DFT results

Crystal, Symmetry, System, Theory, Remark, Volume per atom [Å³/atom], measured
Gd3CoSn, Pm-3m, -, mBEEF, -, 26.6, -
MgZnO2, P3m1, -2% biaxial strain in the (0001) plane, SCAN, -, 11.5, -
chalcopyrite copper aluminium diselenide, I-42d, -, rVV10, -, 22.5, volume 21.54 Å³/atom (diffraction)
NbW3, Immm, external pressure of 4 GPa, r2SCAN meta-GGA, -, 16.1, -
SnMgSe2, P6_3mc, -, r2SCAN+rVV10, -, 28.1, -
ZnIn2SnN4, I-42m, -, DFT (PBEsol), -, 14.4, -
MgCdZn2Te2S2, P2, -, DFT (PBEsol), -, 25.7, -
AgCuHgSnS4, I-4, +0.5% biaxial strain in the (100) plane, vdW-DF2, -, 26.0, -
Sn2AsS, R-3m, -3.6% strain applied along the [11-20] axis, HSE06 hybrid DFT, -, 23.5, -
CuAlSeS, Cm, -, MS-B86bl, -, 20.4, -
Sr2LaNi, P4mm, -, DFT (PBEsol), -, 33.2, -
LaNi2Si2, I4/mmm, -, vdW-DF-cx, -, 16.1, -
AgCu, I4_1/amd, -, SevenNet-l3i5 (machine-learned potential), -, 15.0, -
Zr4Ta4SiGe3, Amm2, -, MACE-MPA-0 (machine-learned potential), -, 18.7, -
Mg2SiO4, P-3m1, -, DFT-LDA, -, 10.1, "Mg2SiO4 (Pnma): volume 10.34 Å³/atom (296 K, diffraction)"
KAg2Cl3, Immm, -, r2SCAN meta-GGA, -, 25.4, -
CuSe2 (copper diselenide), Pnnm, -, DFT (PBEsol), -, 18.8, volume 19.43 Å³/atom (diffraction)
FeAsS4, C2/m, -, r2SCAN+rVV10, not the ground state, 18.5, -
Ga2AlN2P, Cm, -, HISS+SOC, -, 13.4, -
WSeTe, Pm, -, optB88-vdW, -, 24.8, -
GeSiC, P3m1, -2% strain applied along the [0001] axis, DFT (PBEsol), -, 13.8, -
MoPb2, I4/mcm, -, mBEEF, -, 22.2, -
A15 Ta3Au, Pm-3n, -1% biaxial strain in the (001) plane, HSE06 hybrid DFT, -, 17.5, unstrained Ta3Au (Pm-3n): volume 17.78 Å³/atom (diffraction)
Hf8In, I4/mmm, -, HSE06 hybrid DFT, -, 22.6, -
Au2AgZn, P4/mmm, at 6 GPa, AM05, -, 15.4, -
LaGeN2F, Cmcm, -2.4% uniaxial strain along [100], HSE06 hybrid DFT, -, 15.6, -
BaCa3Zn4Ge4, C2/m, -2.4% strain applied along the [001] axis, r2SCAN meta-GGA, -, 22.9, -
Sr2BiTaO6, R-3, -, r2SCAN meta-GGA, -, 14.8, -
In5P4Sb, I-4, -, HSE06 hybrid DFT, -, 27.3, -
CsRb2KI4, Cmmm, -, r2SCAN meta-GGA, -, 51.0, -
I2Cl, C2, -, HSE06+D3(BJ), -, 36.4, -
BaSrLuAsO6, F-43m, -, BLYP, -, 13.9, -